Computed values

SnSiO4 (space group Pmn21) was studied in GGA-PBE, where its computed smallest valence-to-conduction band gap at the same k-point equals 2.119 eV.

WCrSi4 (tungsten chromium silicide) (space group #65) (-0.8% biaxial strain in the (001) plane) was studied in DFT-LDA, where its DOS near E_F (about ±0.2 eV) equals 0.111 states/eV per atom and its half-trace of the in-plane stress tensor (compression negative) equals -4.791 GPa.

Within r2SCAN+rVV10, Cd2HgZnS4 (cadmium mercury zinc sulfide) (space group #8) is found to have a computed smallest valence-to-conduction band gap at the same k-point of 0.836 eV.

Within optB88-vdW, copper gallium oxide (space group #107) (at 16 GPa) is found to have an average Fermi velocity of 6.126 10⁵ m/s.

Within GGA-PBE, Rh2Cu3Al3 intermetallic (space group #187) is found to have an a-axis lattice constant of 4.202 Å, a c of 7.652 Å, a D_calc of 6.776 g/cm^3 and a mean nearest-neighbour distance of 2.458 Å.

chalcopyrite silver indium selenide (space group #122) was studied in PET-OMat-S (machine-learned potential), where its V/N equals 29.0 Å³ per atom. As measured, it has a volume of 27.27 Å³/atom (diffraction).

Cd7Al intermetallic (space group #123) was studied in GGA-PBE, where its frequency of the lowest Γ-point optical mode (negative values denote imaginary frequencies) equals 43.85 cm⁻¹.

Within PBE+U, Eu2Pt2Sn intermetallic (space group #127) is found to have a V/N of 24.9 Å³ per atom.

indium monosulfide (space group #12) (-1% biaxial strain in the (001) plane) was studied in r2SCAN+rVV10 (remark: without LO-TO splitting), where its ω_max(Γ) equals 306 cm⁻¹. Measurements on unstrained InS (Pnnm) find a highest zone-centre phonon of 317.6 cm⁻¹ (single crystal, 300 K, Raman scattering).

rutile tin dioxide (+1.5% uniaxial strain along [001], other dimensions held) was studied in revPBE (remark: without LO-TO splitting), where its ω_max(Γ) equals 660 cm⁻¹. Experimentally, unstrained SnO2 (rutile, P42/mnm) has a highest zone-centre phonon of 782 cm⁻¹ (single crystal, B2g, Raman active).

KBa2Ni3O6 (potassium barium nickel oxide) (space group #69) was studied in r²SCAN, where its net spin moment equals 0.08 μ_B/atom.

Ga2AlBAs4 (space group #6) was studied in PET-OMat-S+D3(BJ) (machine-learned potential), where its Hill-averaged shear modulus G_H equals 47.33 GPa and its E_Hill equals 118.0 GPa.